DFT results

| compound | symmetry | case | functional | remark | result | experiment |
|---|---|---|---|---|---|---|
| HfMo<sub>2</sub>N<sub>3</sub> | Immm, No. 71 | - | PBEsol | - | volume 11 Å³/atom | - |
| LaCoAl<sub>4</sub> | Pmma, No. 51 | -2.4% uniaxial deformation along [001] | PBEsol | - | longest distance from Co to its first shell of neighbours 2.565 Å; mean transverse strain 0.514 % | - |
| anatase TiO2 | I41/amd | -1% biaxial strain in the (100) plane | PBEsol | - | lowest optical phonon at the zone centre (negative if imaginary) 126.1 cm⁻¹ | - |
| NiSnV<sub>2</sub>O<sub>8</sub> | C2/m, No. 12 | - | PET-OMat-S (machine-learned potential) | - | bulk modulus 77 GPa | - |
| wurtzite beryllium selenide | - | - | PBEsol | - | shear modulus (Hill average) 52.85 GPa; Young's modulus (Hill average) 129.7 GPa; energy relative to the zinc blende structure 5.30 meV/atom; Poisson's ratio (Hill average) 0.227; longitudinal speed of sound in a polycrystal 5.890 km/s | - |
| 6H-silicon carbide | - | - | MACE-MPA-0 (machine-learned potential) | - | energy relative to the R3m structure 0.32 meV/atom | - |
| ordered Si<sub>0.5</sub>Ge<sub>0.5</sub> | R-3m, No. 166 | +1% uniaxial deformation along [11-20] | PBE | - | lowest optical phonon at the zone centre (negative if imaginary) 76.24 cm⁻¹ | - |
| Ba<sub>2</sub>ZrTiO<sub>6</sub> | Imm2, No. 44 | lattice fixed to that of Pb<sub>2</sub>ZrTiO<sub>6</sub> | PBE | - | calculated smallest direct gap 2.350 eV | - |
| γ-CuBr | F-43m | -0.8% uniaxial strain along [110] | PET-MAD-S 1.6 (machine-learned potential) | - | volume 22 Å³/atom | unstrained CuBr (F-43m): volume = 23.09 Å³/atom (diffraction) |
| IrCoCuAl | F-43m | - | PBEsol | without LO-TO splitting | highest zone-center phonon 334 cm-1 | - |
| lithium zinc phosphide (LiZnP) | F-43m, No. 216 | +0.75% uniaxial deformation along [110] | PBEsol | - | lowest optical phonon at the zone centre (negative if imaginary) 229.7 cm⁻¹; mean electronic relative permittivity 10.02; long-wavelength refractive index (mean over directions) 3.166 | - |
| RuPdNi2Si4 | Pm | - | SevenNet-0 (machine-learned potential) | without LO-TO splitting | highest zone-center phonon 367 cm-1 | - |
| zinc-blende cadmium telluride | F-43m, No. 216 | biaxially strained by -1.2% in the (001) plane | PBE | - | volume 36 Å³/atom | unstrained CdTe (F-43m): volume = 34.01 Å³/atom (diffraction) |
| ZrGeO4 | P4/nbm | - | PBE+U+D3(BJ)-ATM | - | elastic Debye temperature 536.8 K | - |
| CaCu5-type LaCo5 | P6/mmm | at 3 GPa | MACE-MPA-0 (machine-learned potential) | - | volume 14 Å³/atom | LaCo5 (P6/mmm) at ambient pressure: volume = 14.96 Å³/atom (diffraction) |
| Al<sub>3</sub>B<sub>2</sub>As<sub>3</sub>Sb<sub>2</sub> | R3m, No. 160 | 4 GPa | r2SCAN | - | density of states within about 0.2 eV of the Fermi level 0.056 states/eV per atom | - |